Simulation summary

- trigonal Zn₆SeS₂Te₃ (P31m, No. 157), (0001) biaxial strain, ε = +1.6%: Stillinger-Weber (force field) V/N 25.2 Å³ per atom
- GeSiO4 (P21), +0.5% uniaxial strain along [100]: MACE-MPA-0+D3(BJ) (machine-learned potential) V/N 15.6 Å³ per atom
- 1T-stannic selenide: SevenNet-0+D3(BJ) (machine-learned potential) V/N 24.9 Å³ per atom; vs lab value: volume = 25.74 Å³/atom (diffraction)
- cubic zinc telluride (F-43m, No. 216): optB88-vdW V/N 30.0 Å³ per atom; vs lab value: volume = 28.22 Å³/atom (diffraction)
- NaAlSSe (R3m): DFT (r2SCAN) V/N 25.4 Å³ per atom
- trigonal GaAl₄InN₆ (P3m1, No. 156), (10-10) biaxial strain, ε = +1%: PET-OMAD-S (machine-learned potential) V/N 11.6 Å³ per atom
- rhombohedral Ti₂Hf₂CN₃ (R3m, No. 160): DFT (LDA) V/N 10.4 Å³ per atom
- tetragonal potassium metaniobate: MACE-MPA-0+D3(BJ) (machine-learned potential) V/N 13.3 Å³ per atom; vs lab value: volume = 12.98 Å³/atom (diffraction)
- cubic TiSnBa₂O₆ (Fm-3m, No. 225): MACE-MPA-0 (machine-learned potential) V/N 13.8 Å³ per atom
- trigonal Si₃CSn₂ (P3m1, No. 156), pressurized to 8 GPa: DFT (LDA) V/N 16.5 Å³ per atom
- monoclinic Ni₃Pt₂Co (Cm, No. 8): EAM (force field) V/N 11.9 Å³ per atom
- Hg2Zn3S4Se (R3m): DFT (PBEsol) V/N 22.2 Å³ per atom
- Sr2HfSnO6 (I4/m): WC V/N 13.5 Å³ per atom
- tetragonal Bi₂PbTe₄ (I-4m2, No. 119): PBEsol+SOC V/N 35.4 Å³ per atom
- inverse perovskite InTi₃N, +0.75% axial strain in the [110] direction: DFT (r2SCAN) V/N 14.7 Å³ per atom
- MoN (P63/mmc), +1% biaxial strain in the (0001) plane: revPBE V/N 10.4 Å³ per atom; vs lab value: unstrained MoN (P63mc): volume = 10.01 Å³/atom (diffraction)
- trigonal lutetium oxyselenide (P-3m1, No. 164): SevenNet-l3i5 (machine-learned potential) V/N 16.3 Å³ per atom
- cubic Zn₃Ta (Pm-3m, No. 221): DFT (PBEsol) V/N 14.5 Å³ per atom
- monoclinic Ti₂P₂As₃Cl₃ (Cm, No. 8): DFT (LDA) V/N 19.8 Å³ per atom
- InAlP2 (Pmc21): DFT (LDA) V/N 22.5 Å³ per atom
- tetragonal CrSO₆ (I4/mmm, No. 139), pressurized to 7.5 GPa: PET-OMat-S (machine-learned potential) (remark: doubtful: it relaxed to a cell whose proportions differ from the given one's by over 8%) V/N 11.0 Å³ per atom
- Cs2NaLaCl6 (P4/mmm), at 8 GPa: DFT (PBEsol) V/N 26.3 Å³ per atom
- trigonal La₂ScYO₆ (P-3m1, No. 164): DFT (r2SCAN) V/N 16.2 Å³ per atom
- Se (P3121): DFT (PBE) (remark: doubtful: it relaxed to a cell whose proportions differ from the given one's by over 8%) V/N 29.0 Å³ per atom; vs lab value: volume = 27.10 Å³/atom (diffraction)